hexagonal WN in #187, at the lattice parameters of WC by DFT-PBEsol (remark: without LO-TO splitting) → top optical phonon 476 cm⁻¹
SSeI$_{4}$ in #65, pressure: 0.5 GPa by rev-vdW-DF2 (remark: without LO-TO splitting) → top optical phonon 266 cm⁻¹
Ga5SbP6 in P3m1 by PET-OMat-S (machine-learned potential) (remark: without LO-TO splitting) → top optical phonon 351 cm⁻¹
Zn$_{3}$In$_{2}$S$_{6}$ in #156, biaxially strained by +1.2% in the (0001) plane by PBE+D3(BJ) (remark: without LO-TO splitting) → top optical phonon 382 cm⁻¹
LaScO$_{3}$ in #156, at the lattice parameters of LaYO$_{3}$ by DFT-PBE (remark: without LO-TO splitting) → top optical phonon 582 cm⁻¹
InPS$_{4}$ in #82 by DFT (LDA) (remark: without LO-TO splitting) → top optical phonon 545 cm⁻¹
Cs$_{2}$LiIrC$_{6}$N$_{6}$ in #225, biaxially strained by +2.4% in the (001) plane by DFT-PBEsol (remark: without LO-TO splitting) → top optical phonon 2218 cm⁻¹
AlYO$_{3}$ in #156, pressure: 2 GPa by DFT-PBEsol (remark: without LO-TO splitting) → top optical phonon 725 cm⁻¹
VS$_{2}$ in #164 by PBE+D3(BJ) (remark: without LO-TO splitting) → top optical phonon 447 cm⁻¹ [experimental value: highest zone-centre phonon = 390 cm⁻¹ (powder, 5 K, far-infrared absorption in a CsI pellet)]
NbW$_{2}$Mo in #6 by PET-MAD-S 1.6 (machine-learned potential) (remark: without LO-TO splitting) → top optical phonon 222 cm⁻¹
InGaAlAs$_{3}$ in #156 by GFN1-xTB (tight binding) (remark: without LO-TO splitting) → top optical phonon 326 cm⁻¹
SnS$_{2}$, isolated sheet by MACE-MPA-0 (machine-learned potential) (remark: without LO-TO splitting) → top optical phonon 319 cm⁻¹
Sn5OS4 in I4/mmm by MACE-MPA-0 (machine-learned potential) (remark: without LO-TO splitting) → top optical phonon 242 cm⁻¹
CsCl-type RuAl, pressure: 4 GPa by SCAN (remark: without LO-TO splitting) → top optical phonon 348 cm⁻¹
Mo3S4Se2 in P-3m1 by rVV10 (remark: without LO-TO splitting) → top optical phonon 378 cm⁻¹
HfSiO$_{4}$ in #216 by DFT-PBEsol (remark: without LO-TO splitting) → top optical phonon 1071 cm⁻¹ [experimental value: HfSiO4 (I41/amd): highest zone-centre phonon = 1018 cm⁻¹ (Raman spectroscopy)]
Al$_{3}$P$_{2}$As in #156 by DFT-PBE (remark: without LO-TO splitting) → top optical phonon 430 cm⁻¹
cubic CaF$_{2}$ by PW91 (remark: without LO-TO splitting) → top optical phonon 307 cm⁻¹ [experimental value: highest zone-centre phonon = 323 cm⁻¹ (fluorite, single crystal, 300 K, Raman spectroscopy)]
SbTaO$_{4}$ in #65 by SevenNet-l3i5 (machine-learned potential) (remark: without LO-TO splitting) → top optical phonon 704 cm⁻¹
Hf$_{3}$Co$_{4}$Ni$_{2}$Si$_{6}$ in #22 by SevenNet-0 (machine-learned potential) (remark: without LO-TO splitting) → top optical phonon 485 cm⁻¹
ScTaIn$_{2}$As$_{2}$ in #22 by PET-OMAD-S (machine-learned potential) (remark: without LO-TO splitting) → top optical phonon 306 cm⁻¹
InGa$_{2}$As$_{3}$ in #119, biaxially strained by -1.2% in the (001) plane by DFT-PBEsol (remark: without LO-TO splitting) → top optical phonon 255 cm⁻¹
Zr2Fe in I4/mcm by PET-OMat-S (machine-learned potential) (remark: without LO-TO splitting) → top optical phonon 217 cm⁻¹
CdMnO$_{2}$ in #166 by SevenNet-l3i5 (machine-learned potential) (remark: without LO-TO splitting) → top optical phonon 411 cm⁻¹
rock-salt CsI by DFT (LDA) (remark: without LO-TO splitting) → top optical phonon 72 cm⁻¹ [experimental value: CsI (Pm-3m): highest zone-centre phonon = 63.7 cm⁻¹ (give or take 1.7)]
Ta3Al in Pm-3n, on the lattice of W3Al by PET-OMat-S (machine-learned potential) (remark: without LO-TO splitting) → top optical phonon 348 cm⁻¹
CaF2-type CoSi$_{2}$, biaxially strained by -1% in the (001) plane by GFN1-xTB (tight binding) (remark: without LO-TO splitting) → top optical phonon 346 cm⁻¹
wurtzite SiGe in P63mc, -1.2% uniaxial strain along [0001] by DFT-PBE (remark: without LO-TO splitting) → top optical phonon 405 cm⁻¹ [experimental value: Si0.5Ge0.5 (diamond-type random alloy, Fd-3m): highest zone-centre phonon = 490 cm⁻¹ (film, 300 K, Raman scattering)]
tetragonal WSi$_{2}$ by DFT-PBE (remark: without LO-TO splitting) → top optical phonon 439 cm⁻¹ [experimental value: WSi2 (I4/mmm): highest zone-centre phonon = 450 cm⁻¹ (film, Raman scattering)]
CaPbRu$_{2}$O$_{6}$ in #44 by MACE-MPA-0 (machine-learned potential) (remark: without LO-TO splitting) → top optical phonon 532 cm⁻¹
ScCu2GaO4 in P-3m1 by DFT-PBEsol (remark: without LO-TO splitting) → top optical phonon 744 cm⁻¹
Ti$_{2}$PtZn in #123 by MACE-MPA-0 (machine-learned potential) (remark: without LO-TO splitting) → top optical phonon 223 cm⁻¹